PBEsol with the coupling to phonons run on Ti4SiC3 in P63/mmc finished: electronic heat capacity coefficient γ_el = 10.23 mJ/(mol K²)
vdW-DF3-opt2 run on 3R-tantalum disulfide in R3m finished: mean atomic volume = 19.2 Å³/atom [experiment: TaS2 (Fmm2): volume 35.06 Å³/atom (diffraction)]
r²SCAN run on Hf3CN in R-3, (10-14) surface finished: workfunction = 2.94 eV
r²SCAN+U run on magnesium nickel oxide Mg4NiO5 in R-3m finished: theoretical minimum direct band gap = 4.09 eV